{"formula": "cubic GeS2", "sg": "Pa-3", "xc": "rev-vdW-DF2", "calculated bandgap [eV]": 0.0, "observed": "GeS2 (phase not stated): band gap 3.4 eV"}
{"formula": "triclinic C14H18Br2At2N2", "sg": "P-1", "case": "external pressure of 3 GPa", "xc": "HSE06", "remark": "doubtful: the cell isn't fully relaxed", "calculated bandgap [eV]": 3.3}
{"formula": "monoclinic Bi3Se2S2", "sg": "C2/m", "xc": "SCAN+rVV10", "calculated bandgap [eV]": 0.0}
{"formula": "tetragonal Sr2ZrPt3Sb4", "sg": "P-4m2", "case": "-1.2% (001) biaxial strain", "xc": "r2SCAN", "calculated bandgap [eV]": 0.0}
{"formula": "orthorhombic GaAl2PAs2", "sg": "Imm2", "xc": "r2SCAN", "calculated bandgap [eV]": 1.8}
{"formula": "monoclinic ordered ZrPtTe1.5Se2.5", "sg": "Pm", "case": "+1.6% [010] uniaxial strain", "xc": "HSE06", "calculated bandgap [eV]": 0.0}
{"formula": "TaNbAs2", "sg": "Imm2", "xc": "HSE06", "calculated bandgap [eV]": 0.0}
{"formula": "monoclinic K2MgZrSe3S", "sg": "C2/m", "case": "C2/m chemical order, 44% hetero-pairs", "xc": "HSE06", "calculated bandgap [eV]": 1.7}
{"formula": "Ga2Al2NP3", "sg": "P3m1", "xc": "B3PW91", "calculated bandgap [eV]": 1.3}
{"formula": "tetragonal ordered Mg3Ga0.5Al0.5", "sg": "P4/mmm", "xc": "HSEsol", "calculated bandgap [eV]": 0.0}
{"formula": "orthorhombic Cr2B3", "sg": "Cmcm", "case": "strained +2.4% in shear between [100] and [001]", "xc": "PBEsol+DMFT", "calculated bandgap [eV]": 0.0}
{"formula": "trigonal Zn2SnPbW2O12", "sg": "P-3", "case": "cell parameters taken from Zn2SnGeW2O12", "xc": "GW (G0W0@r2SCAN)", "calculated bandgap [eV]": 3.0}
{"formula": "tetragonal Ca2RuO4", "sg": "I4/mmm", "xc": "LDA", "calculated bandgap [eV]": 0.0}
{"formula": "tetragonal YPt2B2C", "sg": "I4/mmm", "case": "+2% strain along [001], no Poisson relaxation", "xc": "HSE06", "calculated bandgap [eV]": 0.0, "observed": "unstrained YPt2B2C (LuNi2B2C type, I4/mmm): band gap 0 eV (a metal, no gap)"}
{"formula": "monoclinic Na4Y2ScInS8", "sg": "C2/m", "case": "cell parameters taken from Na4Y2ScInSe8", "xc": "HSE06", "calculated bandgap [eV]": 2.0}
{"formula": "hexagonal NbMoC2", "sg": "P-62m", "xc": "r2SCAN", "calculated bandgap [eV]": 0.0}
{"formula": "orthorhombic CsAlTe2", "sg": "Ama2", "xc": "r2SCAN", "calculated bandgap [eV]": 2.5}
{"formula": "orthorhombic Sr2IrPtGa4", "sg": "Amm2", "xc": "HSE06", "calculated bandgap [eV]": 0.0}
{"formula": "In2GaN3", "sg": "P-4m2", "xc": "PBEsol", "calculated bandgap [eV]": 0.0}
{"formula": "monoclinic Ca3V2O8", "sg": "C2/m", "case": "-1.5% [010] uniaxial strain", "xc": "HSE06", "calculated bandgap [eV]": 5.0, "observed": "unstrained Ca3V2O8 (R3c): optical gap 3.55 eV (powder, UV-vis diffuse reflectance onset)"}
{"formula": "orthorhombic SiCl2F3I", "sg": "Cmce", "case": "external pressure of 0.5 GPa", "xc": "HSE06+D3(BJ)", "calculated bandgap [eV]": 3.5}
{"formula": "A15 V3Ir", "sg": "Pm-3n", "xc": "HSE06", "calculated bandgap [eV]": 0.0, "observed": "band gap 0 eV (A15, a metal, no gap)"}
{"formula": "tetragonal Hf4CAs", "sg": "I41md", "xc": "optB86b-vdW", "calculated bandgap [eV]": 0.0}
{"formula": "trigonal PbSrSc4O8", "sg": "P-31m", "case": "cell parameters taken from BaSrSc4O8", "xc": "HSE06", "calculated bandgap [eV]": 4.4}
{"formula": "Na2CO3", "sg": "P21/m", "xc": "r2SCAN", "calculated bandgap [eV]": 4.6}
{"formula": "ScInAl2O6", "sg": "P-3m1", "xc": "LDA", "calculated bandgap [eV]": 3.0}
{"formula": "rhombohedral CuGaTi2O6", "sg": "R3", "case": "-2.4% (10-10) biaxial strain", "xc": "HSE06", "calculated bandgap [eV]": 2.0}
{"formula": "trigonal ordered In0.875Ga0.125Te0.375Se0.625", "sg": "P3m1", "case": "external pressure of 3 GPa", "xc": "PBEsol0", "calculated bandgap [eV]": 1.2}
{"formula": "monoclinic Cu2CdSiO2Te2", "sg": "C2", "xc": "HSE12", "calculated bandgap [eV]": 1.8}
{"formula": "trigonal AgGaP2Se6", "sg": "P-31c", "xc": "HSE06+D3", "calculated bandgap [eV]": 1.5, "observed": "AgGaP2Se6 (α, orthorhombic, Pbca): band gap 2.6 eV"}
{"formula": "monoclinic SiCP2", "sg": "P21", "xc": "HSE06", "calculated bandgap [eV]": 0.0}
{"formula": "ScInPbCl6", "sg": "P312", "xc": "HSE06", "calculated bandgap [eV]": 4.3}